Computed values

r²SCAN0 run on MgSc₂O₄ in Fd3̄m, #227 finished: computed smallest direct gap = 6.91 eV, mass density = 3.58 g/cm3, ΔE vs. competing phases = 50 meV per atom
HSE06 with spin-orbit coupling where it matters, at 300 K run on Ba₄Ga₆O₁₃ in Iba2, #45 finished: m*_DOS,e (HSE06) = 0.39 m0
r²SCAN run on ThAg₈Al₄ in I4/mmm, #139 finished: cell volume per atom = 18 Å³ per atom
r²SCAN run on (112̄0) La₃Te₂S surface in P3̄m1, #164 (remark: on (11−20), with the saddle 0.23 eV below the gas) finished: ΔE‡_diss from H₂(g) (r²SCAN) = 0 eV
band alignment in G0W0 (on r²SCAN's bands) run on (213̄) BaGa₂GeS₆ surface in P1, #1 (remark: from the mean of two faces 0.3 eV apart; a learned potential puts a cut that couldn't be used 0.18 J/m² lower) finished: G0W0 ionization potential = 7.62 eV, EA (G0W0) = 3.31 eV
r²SCAN+rVV10 run on CuIn₂₄As₇Te₂₄ in P1, #1 finished: cell volume per atom = 33 Å³ per atom
r²SCAN+rVV10 run on (001) vulcanite CuTe surface in Pmmn, #59 finished: specific surface energy = 0.2 J m⁻²
r²SCAN+rVV10 run on ZnBeSe₂ in I4̄2d, #122 finished: G = 41 GPa, elastic modulus = 105 GPa
HSE06 run on CuCd₂InS₄ in I4̄, #82 finished: computed smallest direct gap = 1.49 eV, computed fundamental gap including spin–orbit effects = 1.48 eV
r²SCAN run on YRu₂B₂ in Fddd, #70 finished: ΔH_f = -0.6 eV/atom
r²SCAN+U run on (022̄1) Zn₂Fe₃CrO₈ surface in R3̄m, #166 finished: specific surface energy = 1.6 J m⁻²
r²SCAN run on Ag₃SbO₄ in P4₁22, #91 finished: magnetic moment = 0.0 μ_B/atom
r²SCAN+rVV10 run on Nb5V3S20 in Cm, (20-1) surface finished: specific surface energy = 0.2 J m⁻²
rev-vdW-DF2 run on Bi2Te3-type In₂Te₃ finished: computed band-gap energy = 0.0 eV [lab value: In2Te3 (F-43m): band gap = 1.2 eV]
r²SCAN, with faces that a learned potential relaxed and DFT didn't run on spinel Mg₂GeO₄ finished: formation energy of a 5 nm nanoparticle from MLIP-relaxed slabs (no DFT relaxation) = -2.423 eV/atom
r²SCAN run on triclinic BiTaO₄ finished: cell volume per atom = 14 Å³ per atom [lab value: BiTaO4 (Pnna): volume = 13.72 Å³/atom (diffraction)]